Calculated properties

Within r2SCAN, a neutral vacancy on the O sublattice (next to 1 Ga, 1 Mn and 1 Sb) in Ga$_{2}$MnO$_{8}$Sb [Cmmm] (simulation box of 24 atoms) is found to have a density of states within about 0.4 eV of the Fermi level of 0.011 states/eV per atom, a net spin moment of the cell of 6 μB and a largest spin moment on one atom of 2.615 μB.
An atomically thin sheet of BrClZr was studied in PBEsol (remark: doubtful), where its electron affinity equals 3.06 eV.
C$_{7}$NV$_{8}$W$_{4}$Zr$_{4}$ [Fmm2] was studied in MACE-MPA-0 (machine-learned potential), where its shear modulus (Hill average) equals 116.2 GPa, its Young's modulus (Hill average) equals 301.9 GPa, its highest zone-centre vibration of the computed cell equals 693.8 cm⁻¹, its energy of mixing from ZrV2WN2 and ZrV2WC2 in the Pmma structure equals 12.94 meV/atom, its Poisson's ratio (Hill average) equals 0.299 and its longitudinal speed of sound in a polycrystal equals 6.753 km/s.
the Al$_{3}$Fe$_{2}$ (0 0 1) surface [I4/mmm] (7.1 Å thin film) was studied in WC, where its net moment equals 0.00 μB/atom.
A Sc-on-In substitution (site 2 of 2) in CdIn$_{2}$Se$_{4}$ [Fmm2] (on 1 of 8 sublattice sites) was studied in HSEsol, where its calculated widest gap near the Fermi level equals 1.870 eV and its calculated gap between filled and empty levels equals 1.870 eV. Measurements on undoped CdIn2Se4 (P-42m) find a band gap of 1.55 eV (photocurrent spectral response in a photoelectrochemical cell).
Within PBEsol, MnPPt$_{5}$ [P4/mmm] (remark: doubtful) is found to have a magnetocrystalline anisotropy (positive for an easy axis) of -0.268 meV/atom and a magnetocrystalline anisotropy per volume (positive for an easy axis) of -2.899 MJ/m³.
AlSr [R$\bar{3}$m] was studied in r2SCAN, where its energy of formation equals -0.24 eV/atom.
CHf$_{2}$Sb [R$\bar{3}$m] was studied in HSE06, where its density of states within about 0.4 eV of the Fermi level equals 0.419 states/eV per atom.
the Nb$_{8}$Ni (1 0 0) surface [I4/mmm] (4.8 Å thin film) was studied in HSE06, where its calculated band gap equals 0.00 eV.
A neutral Ga vacancy (9-fold site) in BaMg6Ga4 [P-6m2] (33-atom cell, from the pure elements) was studied in MS1 (remark: doubtful: it includes the strain energy of another functional's geometry), where its defect formation energy equals 1.41 eV.
Within HSE06, the LiSe$_{4}$TiV (0 1 0) surface [Cm] (6.9 Å thin film) is found to have an ionization energy of 6.01 eV.
Within HSE06, SrCaNH [Imma] is found to have a mean electron mass of 0.63 m_e.